Simulation summary

## ordered Al₀.₂₅In₀.₇₅P (P-43m, #215), +2% uniaxial deformation along [110], cell otherwise fixed
HSE06@PBE results
calculated minimum direct band gap: 1.789 eV
expt.: Al0.25In0.75P (alloy, P63mc): band gap = 2.05 eV (nanostructure, 300 K, cathodoluminescence)

## ordered WS₁.₅Se₀.₅ (P3m1, #156)
HSE06@PBE results
calculated minimum direct band gap: 1.904 eV

## berlinite-type gallium(III) phosphate, at 8 GPa
HSEsol results
calculated minimum direct band gap: 7.093 eV
expt.: GaPO4 (P3121) at ambient pressure: band gap = 7.1 eV

## Ca₂H₂ClBr (P4mm, #99)
GW (G₀W₀@PBE) results
calculated minimum direct band gap: 6.302 eV

## bismuth(III) chloride, sheet, uniaxial strain of +1.6% in the sheet plane, transverse to the shortest primitive vector
DFT (PBE) results
calculated minimum direct band gap: 3.352 eV

## silver zinc gallium sulfide (AgZn₂GaS₄) (Pmn2₁, #31), fixed AgCd₂GaS₄ cell
HSE06@PBE results
calculated minimum direct band gap: 2.277 eV

## gallium aluminum nitride (Ga₅AlN₆) (Cm, #8), ε_biax = -3.6% in the (001) plane, all other strains zero
HSE06@PBE results
calculated minimum direct band gap: 4.098 eV

## Ga₃Al₃P₅As (P3m1, #156), +0.5% biaxial strain parallel to (0001)
HSE06@PBE results
calculated minimum direct band gap: 2.138 eV